Calculated properties

- Al11GaMg17 [Cm]: MS2 volume per atom 20 Å³/atom
- columbite-type V2NiO6: r2SCAN+U (remark: the magnetic order is undecided) net magnetization 0.2 Bohr magnetons per atom
- AlB2-type ScB2: r2SCAN calculated density 3.67 g/cm^3, cohesive energy 6.37 eV atom⁻¹, electronic density of states at the Fermi level N(E_F) 0.283 per eV per atom; vs expt.: density = 3.665 g/cm³ (AlB2 type, calculated from lattice constants, X-ray)
- Na2ZnRhO4 [P2/m]: HSE06 ΔE_f -1.3 eV atom⁻¹
- SnCu3 [Cmcm]: r2SCAN volume per atom 14 Å³/atom; vs expt.: volume = 14.29 Å³/atom (293 K, diffraction)
- InCoLa4 [C2/m]: LDA net magnetization 0.0 Bohr magnetons per atom
- Na2In2SiS6 [Cc]: r2SCAN+rVV10 bulk modulus B_0 26 GPa
- ZnBa2P2 [Ibam]: r2SCAN+rVV10 elastic shear modulus 23 GPa, Young's modulus (Y) 59 GPa